Simulation summary

formula	space group	case	measured	functional	volume [Å³/atom]
Nb₈Sn	Fmmm	-	-	PBEsol	17.9
TiRuCoGa	F4̄3m	-	-	HSEsol	12.6
Ti₄Cr	I4/m	-	-	PBEsol	15.4
Hf3Ni2Cu	P4/mmm	-	-	MS-PBEl	15.9
Ag₂Ga₂SSe₃	C2	biaxially strained by -0.8% in the (001) plane	-	r2SCAN	23.8
CrRh₂	P6₃/mmc	biaxially strained by +2% in the (112̄0) plane	-	LDA	12.9
Cu₃ZnAl₂	P4/mmm	-	-	HISS	13.0
Hf₃TiP₄	P3m1	pressure: 5 GPa	-	PBEsol	16.4
BaSnAs	P2₁/m	-	-	HSE06	32.6
La₂PdSi₃	Pmm2	biaxially strained by +1% in the (001) plane	-	PET-MAD-S 1.6 (machine-learned potential)	22.3
Ge₅Si₂C	Cmm2	pressure: 8 GPa	-	HSE06	17.5
CdI2-type VI2	P-3m1	-	-	r2SCAN+D3(BJ)	32.3
GaCl2I	C2/m	at 1.5 GPa	-	PET-OMat-S+D3(BJ) (machine-learned potential)	29.8
CdTiTa	P4/nmm	-	-	MACE-MPA-0 (machine-learned potential)	18.9
Cu₂Te₂S	C2/m	-	-	SOGGA	21.5
CaSn₃Se₄	Pm3̄m	-	-	HSE06	27.0
Mg₃CdSSeTe₂	Cm	pressure: 1 GPa	-	r2SCAN	28.7
In₄BSb₅	R3m	-	-	PBEsol	31.2
Cs₂NaRhCl₆	P3̄m1	-	-	PBEsol	29.4
chalcopyrite AgAlSe₂	I4̄2d	-	volume 23.83 Å³/atom (diffraction)	LDA	23.3
HfNbSiN	R3m	-	-	MACE-MPA-0 (machine-learned potential)	14.4
Al₄LaY	F4̄3m	-	-	HSE06	21.5
In2TaNbO8	P2	+0.75% biaxial strain in the (010) plane	-	PBEsol	12.1
CdGeN₂	R3̄m	-	-	PET-OMat-S (machine-learned potential)	16.9